Simulation summary

Compound  Symmetry  Case  expt.  Method  Volume [Å³/atom]
dicobalt carbide  Pnnm, orthorhombic  (001) plane strained biaxially by -2.25%  unstrained Co2C (Pnnm): volume 9.38 Å³/atom (diffraction)  PET-OMat-S (machine-learned potential)  8.9
FeCo4Pd  P3m1  -  -  PBEsol  11.4
silver zinc phosphate  I-4, tetragonal  (001) plane strained biaxially by +1.6%  unstrained AgZnPO4 (P21/c): volume 14.08 Å³/atom (296 K, diffraction)  SevenNet-0 (machine-learned potential)  14.9
Rb<sub>3</sub>TlCl<sub>4</sub>  I4/mmm, tetragonal  (100) plane strained biaxially by -3%  -  r2SCAN  33.5
Sc2GeS4  R-3m  -  -  MACE-MPA-0+D3(BJ) (machine-learned potential)  21.6
TaPd  P4/nmm, tetragonal  -  -  MS-B86bl  16.3
Li<sub>2</sub>CS<sub>3</sub>  P2<sub>1</sub>/m, monoclinic  -  -  r2SCAN+D3(BJ)  19.2
CaAuCuGe<sub>2</sub>  I-4m2, tetragonal  -  -  PBEsol  18.5
beta1-Cu<sub>3</sub>Al  Fm-3m, cubic  -0.75% [111] uniaxial strain  -  EAM (force field)  11.2
MgLuCu<sub>2</sub>  Fm-3m, cubic  -  -  PBEsol  16.8
C15 ZrCr2  Fd-3m  -  volume 15.65 Å³/atom (diffraction)  SevenNet-l3i5 (machine-learned potential)  15.2
stannite Cu2HgGeTe4  I-42m  -  -  HSE06  28.8
LaScOs  P4/nmm  -  -  PBEsol  22.5
BaSbAsBi  Cm, monoclinic  -  -  PET-OMat-S (machine-learned potential)  35.3
SrZnO2  Pnma  -  volume 13.90 Å³/atom (diffraction)  r2SCAN  13.7
GaPGeS  P3m1, trigonal  -  -  PET-OMat-S+D3(BJ) (machine-learned potential)  21.1
NbTi<sub>3</sub>Si<sub>4</sub>  Pm, monoclinic  -  -  r2SCAN  14.9
Y<sub>3</sub>AgZn<sub>3</sub>Si<sub>2</sub>  P-62m, hexagonal  -  -  r2SCAN  19.4
CrIr<sub>3</sub>  Pm-3m, cubic  (110) plane strained biaxially by +1.5%  -  r2SCAN  14.1
Fr2KYI6  Fm-3m  -  -  r2SCAN+SOC  51.2
La<sub>4</sub>O<sub>4</sub>TeS  Cmmm, orthorhombic  (100) plane strained biaxially by +1.6%  -  PBEsol  20.9
Sn3S3Se2Te  R3  -  -  HSE06+D3(BJ)  24.1
Mg<sub>4</sub>RhNi  I422, tetragonal  -  -  vdW-DF3-opt2  17.6
NaAlP2S6  C2  -  -  r2SCAN+D3(BJ)-ATM  20.8
Sr2IrH5  I4mm  +2.4% uniaxial strain along [001]  -  PET-OMAD-S (machine-learned potential)  13.6
ZrNbN2  Pmma  -  -  PET-OMat-S (machine-learned potential)  11.5
SrCu<sub>2</sub>Ga<sub>3</sub>  P6/mmm, hexagonal  -  -  r2SCAN  17.5
B<sub>2</sub>PAs  P-4m2, tetragonal  -  -  r2SCAN  12.6
LiNCO  R-3, rhombohedral  -  -  PET-MAD-S 1.6 (machine-learned potential)  13.3
ReRh<sub>2</sub>  Cmcm, orthorhombic  -  -  SevenNet-0 (machine-learned potential)  14.4
Hf2SiO  P63/mmc  -  -  PBEsol  14.3
TaZrC  P31m, trigonal  -  -  HSE06  15.1